{"formula": "skutterudite cobalt triantimonide", "xc": "r2SCAN", "a-axis lattice constant [Å]": 9.056, "density [g/cc]": 7.588, "average nearest-neighbour interatomic distance [Å]": 2.528, "shortest Sb–X distance (X in the first shell) [Å]": 2.528, "distance from antimony to the furthest atom in its first coordination sphere [Å]": 2.528, "observed": "a = 9.032 Å (powder, 300 K, synchrotron X-ray diffraction), density = 7.64 g/cm³ (skutterudite, 298 K, X-ray density)"}
{"formula": "Hg4CdSe3Te2", "sg": "Imm2", "case": "(001) biaxial strain, ε = +0.8%", "xc": "r2SCAN", "a-axis lattice constant [Å]": 4.539, "b-axis length [Å]": 4.539, "unit-cell edge length c [Å]": 30.97, "density [g/cc]": 7.324, "average nearest-neighbour interatomic distance [Å]": 2.722, "shortest Cd–X distance (X in the first shell) [Å]": 2.684}
{"formula": "NbMoSi4", "sg": "C2/m", "case": "at 4.5 GPa", "xc": "r2SCAN", "a-axis lattice constant [Å]": 8.577, "b-axis length [Å]": 3.202, "unit-cell edge length c [Å]": 6.447, "density [g/cc]": 6.091, "average nearest-neighbour interatomic distance [Å]": 2.612, "shortest Nb–X distance (X in the first shell) [Å]": 2.650}
{"formula": "GePb2Te3", "sg": "P-3m1", "case": "P = 2 GPa", "xc": "HSE06", "a-axis lattice constant [Å]": 4.399, "unit-cell edge length c [Å]": 10.91, "density [g/cc]": 7.898, "average nearest-neighbour interatomic distance [Å]": 3.089, "shortest Pb–X distance (X in the first shell) [Å]": 3.189, "distance from lead to the furthest atom in its first coordination sphere [Å]": 3.202}
{"formula": "SnAu3Sb2", "sg": "Fmmm", "xc": "r2SCAN", "a-axis lattice constant [Å]": 5.690, "b-axis length [Å]": 5.692, "unit-cell edge length c [Å]": 17.20, "density [g/cc]": 11.36, "average nearest-neighbour interatomic distance [Å]": 2.800, "mean Sb–neighbor distance (6 nearest neighbors) [Å]": 2.846}
{"formula": "BiCdAs", "sg": "P3m1", "xc": "r2SCAN", "a-axis lattice constant [Å]": 4.099, "unit-cell edge length c [Å]": 5.472, "density [g/cc]": 8.264, "average nearest-neighbour interatomic distance [Å]": 2.872, "mean Cd–neighbor distance (6 nearest neighbors) [Å]": 3.039}
{"formula": "Cd5ZnMgTe7", "sg": "Cm", "case": "P = 2 GPa", "xc": "HSE06", "a-axis lattice constant [Å]": 32.30, "b-axis length [Å]": 4.519, "unit-cell edge length c [Å]": 6.385, "density [g/cc]": 5.615, "average nearest-neighbour interatomic distance [Å]": 2.737, "shortest Cd–X distance (X in the first shell) [Å]": 2.792}
{"formula": "Mn3CrTa2", "sg": "R-3m", "xc": "PBEsol", "a-axis lattice constant [Å]": 4.831, "unit-cell edge length c [Å]": 11.53, "density [g/cc]": 12.37, "average nearest-neighbour interatomic distance [Å]": 2.506, "mean Mn–neighbor distance (6 nearest neighbors) [Å]": 2.402}
{"formula": "Mo3TaTi2", "sg": "Cmmm", "case": "uniaxial strain ∥ [100]: -1%", "xc": "r2SCAN", "a-axis lattice constant [Å]": 4.482, "b-axis length [Å]": 13.48, "unit-cell edge length c [Å]": 3.184, "density [g/cc]": 9.744, "average nearest-neighbour interatomic distance [Å]": 2.731, "shortest Ta–X distance (X in the first shell) [Å]": 2.749}
{"formula": "La2Y2O4TeSe", "sg": "Amm2", "case": "-2% biaxial strain in the (001) plane", "xc": "r2SCAN", "a-axis lattice constant [Å]": 5.509, "b-axis length [Å]": 5.509, "unit-cell edge length c [Å]": 12.84, "density [g/cc]": 6.189, "average nearest-neighbour interatomic distance [Å]": 2.485, "shortest Y–X distance (X in the first shell) [Å]": 2.228}
{"formula": "MoV2O8", "sg": "Cmm2", "case": "(001) biaxial strain, ε = -2%", "xc": "r2SCAN", "a-axis lattice constant [Å]": 3.569, "b-axis length [Å]": 18.76, "density [g/cc]": 3.708, "average nearest-neighbour interatomic distance [Å]": 1.707, "distance from vanadium to the furthest atom in its first coordination sphere [Å]": 1.991, "observed": "MoV2O8 (Cmm2): a = 3.62, b = 19.4, c = 4.13 Å (diffraction, on the paper's own axes)"}
{"formula": "Ga3As2Sb", "sg": "Cm", "xc": "r2SCAN", "a-axis lattice constant [Å]": 17.92, "b-axis length [Å]": 4.124, "unit-cell edge length c [Å]": 8.254, "density [g/cc]": 5.379, "average nearest-neighbour interatomic distance [Å]": 2.484, "angle β between the conventional lattice vectors a and c [degrees]": 103.3}
{"formula": "In2Ru", "sg": "P4/mmm", "xc": "r2SCAN", "a-axis lattice constant [Å]": 4.555, "unit-cell edge length c [Å]": 3.044, "density [g/cc]": 8.693, "average nearest-neighbour interatomic distance [Å]": 2.739}
{"formula": "RbMgSbI6", "sg": "P312", "xc": "r2SCAN", "a-axis lattice constant [Å]": 7.685, "unit-cell edge length c [Å]": 8.150, "density [g/cc]": 3.956, "average nearest-neighbour interatomic distance [Å]": 3.030, "shortest Rb–X distance (X in the first shell) [Å]": 3.673, "distance from rubidium to the furthest atom in its first coordination sphere [Å]": 3.673}
{"formula": "HfZrS2Se2", "sg": "P1", "xc": "r²SCAN+D3(BJ)", "a-axis lattice constant [Å]": 3.708, "b-axis length [Å]": 6.425, "unit-cell edge length c [Å]": 7.079, "density [g/cc]": 5.684, "average nearest-neighbour interatomic distance [Å]": 2.585, "mean Zr–neighbor distance (6 nearest neighbors) [Å]": 2.625}
{"formula": "CoCrTa2", "sg": "I4/mmm", "xc": "r2SCAN", "a-axis lattice constant [Å]": 4.343, "unit-cell edge length c [Å]": 6.144, "density [g/cc]": 13.55, "average nearest-neighbour interatomic distance [Å]": 2.659, "mean Cr–neighbor distance (8 nearest neighbors) [Å]": 2.660}